crystal, space group, case, theory, remark, result, observed
rhombohedral GaAl3As3Bi, "R3m, no. 160", -, DFT-HSE06, -, ΔEf -0.39 eV per atom, -
trigonal Al2Co3Hf, "P-3m1, no. 164", -, DFT-HSE06, -, average DOS within approximately ±0.4 eV of the Fermi level 0.352 states/eV per atom; DOS spin polarization near EF 4.26 %; max. atomic spin moment ms 1.083 Bohr magnetons, -
cubic NiPdSb, "F-43m, no. 216", "Ge_{Sb} defect, 1 in 8", TPSS, -, average DOS within approximately ±0.4 eV of the Fermi level 0.667 states/eV per atom, -
orthorhombic Al2Fe5Si, "Fmmm, no. 69", "Ge_{Al} defect, 1 in 8", DFT-r2SCAN, "doubtful: the cells may be in different spin or electronic states, so their differences needn't come from the stated change", average DOS within approximately ±0.4 eV of the Fermi level 0.609 states/eV per atom; DOS spin polarization near EF 1.07 %; net spin magnetic moment per cell 0.228 Bohr magnetons; max. atomic spin moment ms 2.642 Bohr magnetons, -
Au5Zn4Ge, P4/mmm, "(110) surface, 9.1 Å film", optPBE-vdW, doubtful, average DOS within approximately ±0.2 eV of the Fermi level 0.291 states/eV per atom, -
trigonal SnO2, "P-3m1, no. 164", "two-dimensional crystal, 2 layers", HSE06@PBE, -, calculated energy band gap 4.04 eV, "bulk SnO2 (P42/mnm): optical gap 3.63 eV (powder, diffuse reflectance)"
NiSi, -, "film, in (001) orientation,, about 11 Å thick, with Hf for the outermost Ni", DFT-PBEsol, -, average nearest-neighbour interatomic distance 2.324 Å; thickness between the outermost atoms 10.66 Å; nearest-neighbor distance between a substituted site and the rest of the film 2.684 Å, -
MgPb3S2Se2, R-3m, "(10-10) surface, 3.6 Å film", DFT (LDA), doubtful: it includes the strain energy of another functional's geometry, γ_surf 0.57 J m⁻², -
orthorhombic BaSe3, "Cmcm, no. 63", "As_{Se} defect (5-fold site), 1 in 24", r2SCAN+D3(BJ)-ATM, doubtful: it includes the strain energy of another functional's geometry, substitution energy 1.50 eV, -
cubic CdMg7Si4, "P-43m, no. 215", -, DFT-r2SCAN, -, ΔEf -0.16 eV per atom, -
monoclinic SnAu9(010) slab, "C2/m, no. 12", 4.2 Å film, DFT-PBEsol, -, average DOS within approximately ±0.2 eV of the Fermi level 0.365 states/eV per atom, -
tetragonal In5PtCa, "P4/mmm, no. 123", "Co_{Pt} defect, 1 in 4", PBEsol+DMFT, -, largest paramagnetic-state d-shell local moment at long times 0.193 Bohr magnetons; instantaneous d-shell moment (maximum over sites) 1.402 Bohr magnetons, -